| crystal | symmetry | system | method | remark | result | expt. |
|---|---|---|---|---|---|---|
| chalcopyrite BeSiAs₂ | I-42d, No. 122 | temperature: 300, mass of: Si, mass: 72.6 | Boltzmann equation in r²SCAN, with Si's mass set to 72.6 | - | directionally averaged κL at 300 K from the r2SCAN phonon BTE with one element's mass altered 58.54 W m-1 K-1; maximum directional κL at 300 K from the r2SCAN phonon Boltzmann transport equation with one element's mass modified 59.03 W m-1 K-1; lattice thermal conductivity along the least conductive direction at 300 K (BTE, r2SCAN, one element's atomic mass modified) 57.56 W m-1 K-1; r2SCAN-BTE phonon thermal conductivity anisotropy factor (highest/lowest direction) at 300 K after changing the atomic mass of one element 1.03; direction-averaged κL at 300 K without isotope scattering (r2SCAN phonon BTE, modified atomic mass for one element) 59.77 W m-1 K-1; r²SCAN BTE mode-averaged phonon linewidth normalized by frequency at 300 K with mass substitution on one element 0.25 % | - |
| calcium lanthanum selenide (CaLa₂Se₄) | I-42d, No. 122 | - | HSE06 | - | theoretical minimum direct band gap 2.59 eV | - |
| intermetallic Mg₂Cu₃Zn | R-3m, No. 166 | - | r2SCAN | - | electrical resistivity of a square nanowire 8 nm wide at 300 K (r2SCAN) 13.5 μΩ·cm | - |
| strontium gold oxide (SrAu₂O₄) | I4₁/a, No. 88 | - | r2SCAN | - | lattice thermal conductivity along the most conductive direction at 300 K (BTE, r2SCAN) 16.78 W m-1 K-1 | - |
| chalcopyrite CdSiAs₂ | - | - | HSE06+D3 | - | theoretical minimum direct band gap 1.69 eV; theoretical Eg (with SOC) 1.64 eV; ρ_calc 5.24 g cm⁻³; ΔE vs. competing phases -45 meV per atom | band gap = 1.55 eV, band gap = 1.6 eV, density = 5.12 g/cm³ (chalcopyrite, 298 K, X-ray) |
| Sb8Te9 | R-3m | - | r²SCAN+rVV10 | - | shear modulus 21 GPa; E 52 GPa | - |
| intermetallic Zr₂V₃Ni | P6₃/mmc, No. 194 | - | G₀W₀@r²SCAN | - | τe at 2 eV (G₀W₀) 4.7 fs; electron inelastic mean free path λ at 2 eV in the G0W0 approximation 0.6 nm; electron inelastic mean free path λ at 5 eV in the G0W0 approximation 0.3 nm; G0W0 hole lifetime at 2 eV 4.1 fs; hot-hole inelastic mean free path λh at 2 eV from one-shot GW 0.5 nm | - |
| rhodium arsenide (RhAs) | Pnma, No. 62 | (210) slab | r2SCAN | - | surface formation energy 0.90 J/m² | - |
| dysprosium platinum oxide (Dy₆Pt₂O) | P2₁/c, No. 14 | - | r2SCAN | - | ρ_calc 10.83 g cm⁻³; ΔE vs. competing phases 21 meV per atom; total density of states (TDOS) at EF 0.79 per eV per atom | - |
| Y2ScTe4 | C2/m | - | r2SCAN | - | shear modulus 27 GPa; E 67 GPa | - |
| Cu2MgSiSe2S2 | C2 | - | r²SCAN+rVV10 | - | ρ_calc 4.18 g cm⁻³; ΔE vs. competing phases 28 meV per atom; cohesive energy (E_coh) 4.04 eV per atom | - |
| Ce5Zr3O16 | C222 | - | HSE06, with a core hole and no reference | - | average O 1s binding energy (HSE06, core hole) 525.97 eV | - |
| radium rhodium phosphide (RaRhP) | P2₁3, No. 198 | - | r2SCAN | - | atomic volume 24.0 Å³/atom | - |
| Sc3SbTe3 | Pm-3m | - | r2SCAN | - | shear modulus 36 GPa; E 90 GPa | - |
| La₃SiN | Pnma, No. 62 | - | r²SCAN+rVV10 | - | atomic volume 24.9 Å³/atom | - |
| Rb₂InGe₄As₇ | Cm, No. 8 | - | Boltzmann equation in r²SCAN | without scattering by electrons | r2SCAN BTE lattice thermal conductivity at 300 K, averaged over x, y and z 1.32 W m-1 K-1 | - |
| Rb₂Cd₂Si₂O₇ | P-31m, No. 162 | - | HSE06 | - | theoretical bandgap energy 4.34 eV | - |
| barium indium antimonide (BaIn₂Sb₄) | Pnma, No. 62 | - | an independent-particle absorption spectrum (r²SCAN+rVV10, shifted to HSE06's gap) | - | static birefringence Δn (IPA) 0.952; polarization anisotropy of the absorption onset 0.26 eV; long-wavelength refractive index (IPA) 4.48; independent-particle electronic dielectric constant 20.03; theoretical maximum solar cell efficiency for a film 50 nm thick 10.1 %; theoretical optical absorption edge minus bandgap 0.32 eV | - |
| chalcopyrite AgInSe2 | I-42d | - | r2SCAN | - | total magnetic moment per atom 0.00 μB/atom | - |
| (001)-oriented Li₄CoTeO₆ surface | C2, No. 5 | - | r2SCAN | may be polar | surface formation energy 2.01 J/m² | - |
| mercury zinc telluride (HgZn₃Te₄) | Pmn2₁, No. 31 | - | r²SCAN's bands fitted to HSE06's (with spin-orbit coupling) | - | HSE06+SOC band gap of the bands used 1.37 eV | - |
| KGe₂N₃ | Cmc2₁, No. 36 | - | r²SCAN, of the electrons alone, at long wavelengths | - | birefringence δ 0.112; refractive index (RI) 2.210 | - |
| titanium tantalum carbide (Ti₂Ta₂C₃) | C2/m, No. 12 | - | r2SCAN | - | ρ_calc 9.73 g cm⁻³; ΔE vs. competing phases 21 meV per atom; cohesive energy (E_coh) 7.75 eV per atom; total density of states (TDOS) at EF 0.29 per eV per atom | - |
| calcium copper oxide (CaCu₂O₃) | Cmmm, No. 65 | - | r²SCAN+U | - | shear modulus 52 GPa; E 137 GPa | - |
| intermetallic Ti₅Ir | Cmmm, No. 65 | - | r2SCAN | - | ρ_calc 7.36 g cm⁻³; ΔE vs. competing phases 53 meV per atom; cohesive energy (E_coh) 5.45 eV per atom; total density of states (TDOS) at EF 0.84 per eV per atom | - |
| cadmium beryllium telluride (CdBe₄Te₅) | I-4m2, No. 119 | - | DD-r²SCANH with spin-orbit coupling | - | DD-r2SCANH minimum direct gap minus fundamental gap 0.00 eV | - |
| wurtzite BeO | - | - | a photodiode's simulation (drift-diffusion, with HSE06's gap and AMSET on r²SCAN's bands) | - | bandwidth-efficiency product 0.00 GHz; quantum efficiency at a wavelength of 248 nm 0.00 % | - |
| intermetallic LaPd₅ | P6/mmm, No. 191 | - | r2SCAN | - | ratio of the two largest principal plasma energies (smaller/larger) 0.82; flat-surface absorptance averaged over the solar spectrum 40 %; daylight transmittance at a film thickness of 10 nm 21 %; Q_LSP (−ε′/ε″) at 633 nm 0.10; reflectivity at 633 nm 59 %; polarization contrast in reflectance at 633 nm 8 points | - |
| K₂Si₂S₅ | C2/c, No. 15 | - | HSE06 | - | theoretical bandgap energy 4.32 eV | - |
| potassium silver arsenide (K₃Ag₃As₂) | R-3m, No. 166 | - | full matrix elements in PBEsol, on HSE06's bands | - | full-matrix-element electron mobility 130 cm2/V·s | - |
| barium strontium magnesium phosphide (BaSrMgP₂) | Cmc2₁, No. 36 | - | r²SCAN+rVV10 | - | lattice thermal conductivity κa at 300 K from r2SCAN BTE calculations 3.92 W m-1 K-1; κL along b at 300 K (r2SCAN, phonon BTE) 1.67 W m-1 K-1; c-axis lattice thermal conductivity at 300 K from the Boltzmann transport equation with r2SCAN 2.91 W m-1 K-1; phonon mean free path at 50% cumulative lattice thermal conductivity at 300 K (BTE, r2SCAN) 34.8 nm; κL (avg., isotopically pure, 300 K, r2SCAN-BTE) 2.86 W m-1 K-1; 4-phonon to total scattering rate ratio for heat-carrying modes (phonon BTE, r2SCAN, 300 K) 4.7 % | - |
| Lu2MoO6 | P321 | - | r²SCANh | - | total (electronic + ionic) dielectric constant 23.8 | - |